Calculated properties

When BiCa3I3 (space group I4132, cubic) is calculated with r2SCAN+rVV10, the magnetic moment is 0.00 Bohr magnetons per atom.
When Zr2InScN2 (space group P63/mmc, hexagonal) is calculated with r²SCAN, the mean atomic volume is 15.4 Å³/atom.
When In2Sc7N7 (space group I4/mmm, tetragonal) is calculated with PBEsol, the density ρ is 5.10 g/cm3, the formation energy ΔE_cp relative to the most competing phases is 74 meV/atom and the Fermi-level density of states is 0.12 per eV per atom.
When olivine-type calcium thiosilicate is calculated with r²SCAN, the modulus of rigidity is 21 GPa and the E-modulus is 55 GPa.
When Zr2NiPdSn2 (space group P-4m2) is calculated with r²SCAN, the modulus of rigidity is 70 GPa and the E-modulus is 178 GPa.
We ran r²SCAN on Sr2PtO2H2S2 (space group P21/c, monoclinic) and found that its E_form is -1.70 eV/atom.
We ran r2SCAN+U on WFe2MgSr6O14 (space group P4, tetragonal) and found that its bulk modulus B_0 is 131 GPa.
When the (111) surface of TaW3 (space group Fm-3m) is calculated with r2SCAN+rVV10, the γ_surf is 4.19 J m⁻².
We ran r²SCAN on NiCo8 (space group I4/mmm, tetragonal) and found that its site magnetic moment (max.) is 1.97 μB, its J_s is 1.87 T, its magnitude of the spin polarisation P at the Fermi energy is 63 % and its magnetic energy difference ΔE = E_other − E_FM (lowest-energy other order) is 201 meV per magnetic atom.
When Ir8MgSc5Cs2Ge2 (space group I4/mmm, tetragonal) is calculated with r2SCAN+rVV10, the magnetic moment is 0.00 Bohr magnetons per atom.
When In4CsAs3Se2 (space group P-4m2, tetragonal) (elements: metals) is calculated with r2SCAN+rVV10, the minimum swap energy ΔE_swap over pairs of unlike atoms is 2.98 eV.
When Be8Ni16Si8H (space group Immm, orthorhombic) (no spin) is calculated with r²SCAN, the density ρ is 6.48 g/cm3, the E_coh per atom is 4.84 eV/atom and the Fermi-level density of states is 0.368 per eV per atom.
When CoCaSi2 (space group R-3m, rhombohedral) is calculated with r²SCAN, the density ρ is 3.76 g/cm3, the formation energy ΔE_cp relative to the most competing phases is 54 meV/atom, the E_coh per atom is 4.53 eV/atom and the Fermi-level density of states is 0.48 per eV per atom.
As measured, Pb3O4 (Pbam) has a volume of 18.17 Å³/atom (140 K, diffraction). We ran PBEsol on orthorhombic Pb3O4 (space group Pbam) and found that its mean atomic volume is 18.6 Å³/atom.
We ran r2SCAN+rVV10 on BaB3 (space group P4/mmm, tetragonal) (no spin) and found that its density ρ is 4.33 g/cm3, its E_coh per atom is 5.66 eV/atom and its Fermi-level density of states is 0.117 per eV per atom.
When AlGa7Ca4O16 (space group Pmn21, orthorhombic) is calculated with HSE06, the calculated band gap including spin-orbit coupling is 5.27 eV.
We ran r²SCAN on CaPd7 (space group P63/mmc) (remark: the magnetic order is undecided) and found that its site magnetic moment (max.) is 0.17 μB, its J_s is 0.10 T, its magnitude of the spin polarisation P at the Fermi energy is 34 % and its magnetic energy difference ΔE = E_other − E_FM (lowest-energy other order) is 1 meV per magnetic atom.
When the (0001) facet of Pt7Ni3 (space group R-3m, rhombohedral) (slab: large) is calculated with r²SCAN, the ΔE_ads(H2O) at the r²SCAN level is -0.46 eV, the ΔE_ads(NH3) at the r²SCAN level is -1.15 eV and the r2SCAN adsorption energy difference (H2O minus NH3) is 0.69 eV.
When Ni16Y2Ca4Si7 (space group I4/mmm, tetragonal) is calculated with r²SCAN, the density ρ is 6.12 g/cm3 and the E_coh per atom is 4.78 eV/atom.
We ran HSE06 on HfZnN2 (space group P3m1, trigonal) and found that its mean atomic volume is 12.1 Å³/atom.
When the (112) surface of TaZn2Ga (space group I4/mmm) is calculated with r²SCAN, the WF is 4.18 eV.
As measured, Zn4B6O13 (I-43m) has a band gap of 5.71 eV (UV cutoff edge in transmission). We ran HSE06 on Zn4B6O13 (space group I-43m, cubic) and found that its calculated minimum direct band gap is 5.66 eV.
We ran r2SCANh on Al12Y5TlN18 (space group Cm, monoclinic) and found that its magnetic moment is 0.00 Bohr magnetons per atom.
When InZn2Li4SbS8 (space group C2, monoclinic) is calculated with r2SCAN+rVV10, the E_form is -0.98 eV/atom.